DFT results

compound	space group	case	method	remark	result	observed
Cu2ZnSnS4	I-4	-	PET-OMAD-S (machine-learned potential)	-	directionally averaged lattice thermal conductivity κ_L at 300 K 9.957 W/m-K; lattice thermal conductivity perpendicular to the c axis at 300 K 9.941 W/m-K; c-axis lattice thermal conductivity at 300 K 9.990 W/m-K; direction-averaged lattice contribution to the thermal conductivity at 300 K with every element isotopically pure 10.12 W/m-K	thermal conductivity = 5.1 W/(m K) (single crystal, 295 K, 3-omega method), thermal conductivity = 4.72 W/(m K) (300 K)
w-boron nitride	P6_3mc, hexagonal	-	PET-OMat-S (machine-learned potential)	-	directionally averaged lattice thermal conductivity κ_L at 300 K 620.4 W/m-K; lattice thermal conductivity perpendicular to the c axis at 300 K 637.7 W/m-K; c-axis lattice thermal conductivity at 300 K 585.8 W/m-K; direction-averaged lattice contribution to the thermal conductivity at 300 K with every element isotopically pure 1162 W/m-K	BN (cubic, F-43m): thermal conductivity = 6 W/(cm K), or 600 W/(m K) (polycrystal); BN (hexagonal, P63/mmc): thermal conductivity = 400 W/(m K) (in the basal plane), thermal conductivity = 1.7 W/(m K) (polycrystal, along c, 298 K, pyrolytic BN, textured)
magnesium arsenide MgAs2	I4_122, tetragonal	pressure: 1 GPa	PET-MAD-S 1.6 (machine-learned potential)	-	directionally averaged lattice thermal conductivity κ_L at 300 K 6.279 W/m-K; lattice thermal conductivity perpendicular to the c axis at 300 K 5.395 W/m-K; c-axis lattice thermal conductivity at 300 K 8.047 W/m-K; direction-averaged lattice contribution to the thermal conductivity at 300 K with every element isotopically pure 6.330 W/m-K	-
α-calcium fluoride	-	-0.75% axial strain in the [111] direction	PET-OMAD-S (machine-learned potential)	-	directionally averaged lattice thermal conductivity κ_L at 300 K 9.369 W/m-K; lattice thermal conductivity perpendicular to the c axis at 300 K 8.865 W/m-K; c-axis lattice thermal conductivity at 300 K 10.38 W/m-K; direction-averaged lattice contribution to the thermal conductivity at 300 K with every element isotopically pure 9.415 W/m-K	unstrained CaF2 (Fm-3m): thermal conductivity = 10 W/(m K) (295 K), thermal conductivity = 9.71 W/(m K) (298 K); unstrained CaF2 (fluorite, Fm-3m): thermal conductivity = 10 W/(m K) (273 K)
silver indium telluride AgIn5Te8	P-42m, tetragonal	-	PET-MAD-S 1.6 (machine-learned potential)	-	directionally averaged lattice thermal conductivity κ_L at 300 K 2.041 W/m-K; lattice thermal conductivity perpendicular to the c axis at 300 K 2.358 W/m-K; c-axis lattice thermal conductivity at 300 K 1.407 W/m-K; direction-averaged lattice contribution to the thermal conductivity at 300 K with every element isotopically pure 2.055 W/m-K	thermal conductivity = 1.08 W/(m K) (polycrystal, 295 K, laser flash)
ordered Mg0.4Zn0.6O	I4/mmm, tetragonal	(001) in-plane biaxial strain of +2%	PET-OMAD-S+D3(BJ) (machine-learned potential)	-	directionally averaged lattice thermal conductivity κ_L at 300 K 8.994 W/m-K; lattice thermal conductivity perpendicular to the c axis at 300 K 9.283 W/m-K; direction-averaged lattice contribution to the thermal conductivity at 300 K with every element isotopically pure 9.089 W/m-K	-
Y2O2Se (yttrium oxyselenide)	P-3m1, trigonal	-	PET-MAD-S 1.6 (machine-learned potential)	-	directionally averaged lattice thermal conductivity κ_L at 300 K 13.06 W/m-K; lattice thermal conductivity perpendicular to the c axis at 300 K 13.67 W/m-K; c-axis lattice thermal conductivity at 300 K 11.83 W/m-K; direction-averaged lattice contribution to the thermal conductivity at 300 K with every element isotopically pure 13.58 W/m-K	-
wurtzite beryllium selenide	-	under +1.5% shear between [1-100] and [11-20]	PET-OMat-S (machine-learned potential)	-	directionally averaged lattice thermal conductivity κ_L at 300 K 82.28 W/m-K; lattice thermal conductivity perpendicular to the c axis at 300 K 83.30 W/m-K; c-axis lattice thermal conductivity at 300 K 80.23 W/m-K; direction-averaged lattice contribution to the thermal conductivity at 300 K with every element isotopically pure 190.4 W/m-K	-
strontium calcium oxide SrCa2O3	P-3m1, trigonal	pressure: 2 GPa	PET-OMat-S (machine-learned potential)	-	directionally averaged lattice thermal conductivity κ_L at 300 K 8.255 W/m-K; lattice thermal conductivity perpendicular to the c axis at 300 K 8.544 W/m-K; c-axis lattice thermal conductivity at 300 K 7.675 W/m-K; direction-averaged lattice contribution to the thermal conductivity at 300 K with every element isotopically pure 8.323 W/m-K	-
sodium indium sulfide NaInS2	R-3m, rhombohedral	-	PET-OMat-S (machine-learned potential)	-	directionally averaged lattice thermal conductivity κ_L at 300 K 2.060 W/m-K; lattice thermal conductivity perpendicular to the c axis at 300 K 2.426 W/m-K; c-axis lattice thermal conductivity at 300 K 1.326 W/m-K; direction-averaged lattice contribution to the thermal conductivity at 300 K with every element isotopically pure 2.062 W/m-K	-
CdAs2 (cadmium diarsenide)	I4_122, tetragonal	-	PET-MAD-S 1.6 (machine-learned potential)	-	directionally averaged lattice thermal conductivity κ_L at 300 K 3.296 W/m-K; lattice thermal conductivity perpendicular to the c axis at 300 K 2.614 W/m-K; c-axis lattice thermal conductivity at 300 K 4.661 W/m-K; direction-averaged lattice contribution to the thermal conductivity at 300 K with every element isotopically pure 3.317 W/m-K	-
2H delafossite AuAlO2	-	-	r2SCAN meta-GGA	-	directionally averaged lattice thermal conductivity κ_L at 300 K 38.43 W/m-K; lattice thermal conductivity perpendicular to the c axis at 300 K 40.74 W/m-K; c-axis lattice thermal conductivity at 300 K 33.80 W/m-K; direction-averaged lattice contribution to the thermal conductivity at 300 K with every element isotopically pure 38.47 W/m-K	-
TiSi3C4	Amm2, orthorhombic	(001) in-plane biaxial strain of -1%	PET-OMat-S (machine-learned potential)	-	directionally averaged lattice thermal conductivity κ_L at 300 K 107.2 W/m-K; direction-averaged lattice contribution to the thermal conductivity at 300 K with every element isotopically pure 117.8 W/m-K	-
tetragonal LaVO4	I41/amd	-	r2SCAN meta-GGA	-	directionally averaged lattice thermal conductivity κ_L at 300 K 7.979 W/m-K; lattice thermal conductivity perpendicular to the c axis at 300 K 7.097 W/m-K; c-axis lattice thermal conductivity at 300 K 9.743 W/m-K; direction-averaged lattice contribution to the thermal conductivity at 300 K with every element isotopically pure 7.986 W/m-K	-
ordered In0.5Ga0.5N	R-3m, rhombohedral	pressure: 6 GPa	r2SCAN meta-GGA	-	directionally averaged lattice thermal conductivity κ_L at 300 K 9.764 W/m-K; lattice thermal conductivity perpendicular to the c axis at 300 K 8.922 W/m-K; c-axis lattice thermal conductivity at 300 K 11.45 W/m-K; direction-averaged lattice contribution to the thermal conductivity at 300 K with every element isotopically pure 9.793 W/m-K	-
magnesium zinc sulfide MgZn2S3	P3m1, trigonal	pressure: 1 GPa	r2SCAN meta-GGA	-	directionally averaged lattice thermal conductivity κ_L at 300 K 18.03 W/m-K; lattice thermal conductivity perpendicular to the c axis at 300 K 19.63 W/m-K; c-axis lattice thermal conductivity at 300 K 14.84 W/m-K; direction-averaged lattice contribution to the thermal conductivity at 300 K with every element isotopically pure 18.83 W/m-K	-
ordered Mg0.5Cd0.5Se	P-4m2, tetragonal	-	PET-MAD-S 1.6 (machine-learned potential)	-	directionally averaged lattice thermal conductivity κ_L at 300 K 8.609 W/m-K; lattice thermal conductivity perpendicular to the c axis at 300 K 9.418 W/m-K; c-axis lattice thermal conductivity at 300 K 6.992 W/m-K; direction-averaged lattice contribution to the thermal conductivity at 300 K with every element isotopically pure 8.991 W/m-K	-
BaO (barium oxide)	P6_3/mmc, hexagonal	-	r2SCAN meta-GGA	doubtful	directionally averaged lattice thermal conductivity κ_L at 300 K 6.801 W/m-K; direction-averaged lattice contribution to the thermal conductivity at 300 K with every element isotopically pure 6.818 W/m-K	BaO (Fm-3m): thermal conductivity = 2.3 W/(m K) (300 K)
ordered MgSe0.5S0.5	P4/nmm, tetragonal	SL with (m, n) = (4, 4)	GGA-PBEsol	-	directionally averaged lattice thermal conductivity κ_L at 300 K 6.762 W/m-K; lattice thermal conductivity perpendicular to the c axis at 300 K 7.457 W/m-K; c-axis lattice thermal conductivity at 300 K 5.372 W/m-K; direction-averaged lattice contribution to the thermal conductivity at 300 K with every element isotopically pure 6.925 W/m-K	-
ordered Sc0.5Al0.5N	R3m, rhombohedral	pressure: 3 GPa	PET-OMAD-S (machine-learned potential)	-	directionally averaged lattice thermal conductivity κ_L at 300 K 89.00 W/m-K; lattice thermal conductivity perpendicular to the c axis at 300 K 104.3 W/m-K; c-axis lattice thermal conductivity at 300 K 58.34 W/m-K; direction-averaged lattice contribution to the thermal conductivity at 300 K with every element isotopically pure 89.08 W/m-K	-
3C-aluminum nitride	-	pressure: 3 GPa	PET-MAD-S 1.6 (machine-learned potential)	-	directionally averaged lattice thermal conductivity κ_L at 300 K 319.9 W/m-K; direction-averaged lattice contribution to the thermal conductivity at 300 K with every element isotopically pure 320.4 W/m-K	AlN (wurtzite, P63mc) at ambient pressure: thermal conductivity = 260 W/(m K)
beryllium zinc sulfide BeZnS2	Pmn2_1, orthorhombic	-	r2SCAN meta-GGA	-	directionally averaged lattice thermal conductivity κ_L at 300 K 19.37 W/m-K; direction-averaged lattice contribution to the thermal conductivity at 300 K with every element isotopically pure 20.28 W/m-K	-
AlGaSb2	P3m1	3 + 3 superlattice	GGA-PBEsol	-	directionally averaged lattice thermal conductivity κ_L at 300 K 26.17 W/m-K; lattice thermal conductivity perpendicular to the c axis at 300 K 28.80 W/m-K; c-axis lattice thermal conductivity at 300 K 20.90 W/m-K; direction-averaged lattice contribution to the thermal conductivity at 300 K with every element isotopically pure 26.61 W/m-K	-
ordered Cd0.25Hg0.75Te	R3m, rhombohedral	-	GGA-PBEsol	doubtful	directionally averaged lattice thermal conductivity κ_L at 300 K 1.642 W/m-K; c-axis lattice thermal conductivity at 300 K 1.285 W/m-K; direction-averaged lattice contribution to the thermal conductivity at 300 K with every element isotopically pure 1.650 W/m-K	-